[DFT-r2SCAN] MgPd4In (Cmmm): elastic constant (C11) = 199 GPa, elastic constant (C12) = 137 GPa, elastic constant (C13) = 76.4 GPa, elastic constant (C22) = 154 GPa, elastic constant (C23) = 137 GPa, elastic constant (C33) = 200 GPa
[r²SCAN+rVV10] CH4LiO3P (P2_1/c): bulk modulus = 20 GPa
[DFT-r2SCAN] Ti2NiPtSn2 (Pm): volume = 19 Å³/atom
[r²SCAN+rVV10] Br4Cl3Sb3Se (P3m1): electron mass (in the ab plane) = 0.34 m_e, electron mass (along c) = 5.9 m_e
[DFT-r2SCAN] Ba-Sr-Ga compound Ba2Sr2Ga3 (C2/m): volume = 36 Å³/atom
[r²SCAN+rVV10] Ba2SnS4 (Ama2): band centre from the valence band top (filled shells, S 3p) = -1.30 eV
[DFT-r2SCAN] KO12P4Pr (P2_1): volume = 14 Å³/atom [experiment: volume 13.73 Å³/atom (296 K, diffraction)]
[HSE06 + SOC] AgIn2AsSe2 (I-4m2): electron effective mass = 0.07 m_e
[DFT-r2SCAN] Ca-Ag-Ga compound Ca3Ag9Ga2 (Immm): electrons per atom (filled shells, Ag 4d) = 9.9, band centre from the Fermi level (filled shells, Ag 4d) = -4.99 eV, electrons per atom (filled shells, Ga 4s) = 1.6, band centre from the Fermi level (filled shells, Ga 4s) = -6.23 eV, electrons per atom (filled shells, Ga 4p) = 2.8, band centre from the Fermi level (filled shells, Ga 4p) = -2.69 eV
[DFT-r2SCAN] Ti-Rh-In compound Ti3Rh2In3 (P-62m): shear modulus = 62.8 GPa, Young's modulus = 163 GPa, Poisson ratio = 0.30, density = 8.19 g/cm³, hydrostatic bulk modulus = 135 GPa, universal anisotropy index = 0.03
[DFT-HSE06] benitoite-type BaGe3O9Ti: theoretical band gap = 5.0 eV
[r²SCAN+rVV10] Ba-Rh-Au compound Ba12RhAu5 (C2/m): resistivity times mean free path along worst axis = 63.6 ×10⁻¹⁶ Ω m²